Simulation summary

Q: What does HISS give for YAuP (P-6m2, No. 187)?
A: The volume is 20 Å³/atom.

Task: estimate the SCAN+rVV10 result for TaP2 (P-1, No. 2).
Answer: volume 16 Å³/atom

Q: What does PBEsol give for ordered Ga0.8Al0.2N (I-4, No. 82)?
A: The volume is 11 Å³/atom.

Q: What does PET-OMat-S (machine-learned potential) give for Ba3Sn2S7 (I4/mmm)?
A: The volume is 27 Å³/atom.
In experiments on Ba3Sn2S7 (P21/c), the volume is 28.70 Å³/atom (diffraction).

Task: estimate the HSE06 result for MgRh5 (P-62m).
Answer: volume 14 Å³/atom

Task: estimate the PBEsol result for Sr3CuAg2As3 (R32, No. 155) (at 6 GPa).
Answer: volume 22 Å³/atom

Q: What does BEEF-vdW give for TaNbWC3 (Fmm2, No. 42)?
A: The volume is 11 Å³/atom.

Task: estimate the r2SCAN+rVV10 result for Sc3Ir2Cu (Cmmm, No. 65).
Answer: volume 17 Å³/atom

Q: What does PET-OMat-S (machine-learned potential) give for GaAl3N2As2 (P3m1)?
A: The volume is 17 Å³/atom.

Task: estimate the r²SCAN result for MgHfIrGa (F-43m).
Answer: volume 16 Å³/atom

Task: estimate the r2SCAN+D3(BJ) result for GeGaSbSe (P3m1, No. 156).
Answer: volume 27 Å³/atom

Q: What does r2SCAN+D3(BJ) give for ScBi3Se4Te2 (Cm)?
A: The volume is 30 Å³/atom.

Task: estimate the PBEsol result for CdSe (P3121, No. 152) (remark: doubtful: the cell may not be fully relaxed).
Answer: volume 25 Å³/atom
In the lab, CdSe (P63mc) shows a volume of 28.05 Å³/atom (diffraction).

Task: estimate the r²SCAN result for AlSiP (P3m1) (-1.5% uniaxial strain along [0001]).
Answer: volume 20 Å³/atom

Task: estimate the r2SCAN+D3(BJ) result for SrZrF6 (Cmme, No. 67).
Answer: volume 14 Å³/atom

Task: estimate the PBEsol result for MgLi2TiSe4 (I-4).
Answer: volume 24 Å³/atom

Task: estimate the PBEsol result for Ba2InAuAs2 (P-6m2, No. 187).
Answer: volume 29 Å³/atom

Q: What does PBEsol give for Y3O4Br (P4/mmm)?
A: The volume is 17 Å³/atom.

Q: What does HSE06 give for InP (P63/mmc) (at 2 GPa)?
A: The volume is 20 Å³/atom.
Experiment gives InP (F-43m) at ambient pressure a volume of 25.03 Å³/atom (diffraction).

Task: estimate the PET-OMat-S (machine-learned potential) result for HfNbC2 (R-3m, No. 166) (+3% biaxial strain in the (11-20) plane).
Answer: volume 12 Å³/atom

Task: estimate the LDA result for RuAl (Pm).
Answer: volume 13 Å³/atom
Measurements on RuAl (Pm-3m) find a volume of 13.39 Å³/atom (diffraction).

Task: estimate the vdW-DF2 result for hexagonal HfB2.
Answer: volume 10 Å³/atom
As measured, it has a volume of 9.90 Å³/atom (diffraction).

Task: estimate the r²SCAN result for LaZn3Si (I4mm).
Answer: volume 19 Å³/atom

Task: estimate the PET-OMAD-S (machine-learned potential) result for ScBiS3 (R3c, No. 161) (+0.8% uniaxial strain along [1-100]).
Answer: volume 23 Å³/atom

Task: estimate the HSE03 result for ordered Cd0.5Zn0.5Se0.25Te0.75 (P3m1, No. 156).
Answer: volume 31 Å³/atom

Q: What does PET-MAD-S 1.6 (machine-learned potential) give for LuO2 (Immm, No. 71)?
A: The volume is 13 Å³/atom.

Q: What does PBEsol give for PtO2F (C2221, No. 20) (remark: doubtful: two programs disagree under PBEsol)?
A: The volume is 14 Å³/atom.

Task: estimate the r²SCAN result for TaMoIr2 (I-4m2, No. 119).
Answer: volume 15 Å³/atom

Q: What does LDA give for CdI2-type VI2 (P-3m1)?
A: The volume is 29 Å³/atom.

Task: estimate the AM05 result for Sc3ZnAl2 (P4/mmm, No. 123).
Answer: volume 19 Å³/atom

Q: What does MACE-MPA-0 (machine-learned potential) give for VPd (P4/mmm)?
A: The volume is 14 Å³/atom.

Task: estimate the LDA result for Cu2InAlO4 (C2/m).
Answer: volume 12 Å³/atom